First-principles data

(112̄0)-oriented trigonal Ga₂NP surface (space group P3m1), 7.1 Å film by vdW-DF2 → ionization potential (IP) 5.58 eV
rutile (titanium dioxide), (110)-oriented surface, 9.7 Å film by LDA → ionization potential (IP) 7.74 eV [observed: ionisation energy 8.2 eV ((110) face)]